First-principles data

Compound & Symmetry & measured & Method & Remark & Highest Γ-point phonon frequency [cm^-1] \\
\hline
BeGeP$_2$ & I-42d & - & r²SCANh & without LO-TO splitting & 606 \\
LuMoO$_4$ & C2/c & - & r²SCAN+U & without LO-TO splitting & 808 \\
lutetium metaphosphate & Cc & - & r²SCAN+rVV10 & without LO-TO splitting & 1330 \\
La$_2$ZrO$_5$ & Pnma & - & HSE06 & without LO-TO splitting & 668 \\
La$_3$GaO$_6$ & Cmc2$_1$ & - & r2SCAN & without LO-TO splitting & 641 \\
Ge$_4$Te$_3$Se & R3m & - & HSEsol & without LO-TO splitting & 177 \\
tetragonal LaVO$_4$ & - & LaVO4 (P21/c): highest zone-centre phonon 882 cm⁻¹ (single crystal, polarized Raman) & r2SCAN & without LO-TO splitting & 884 \\
Tl$_2$HgSiSe$_4$ & I-42m & - & r²SCANh & without LO-TO splitting & 404 \\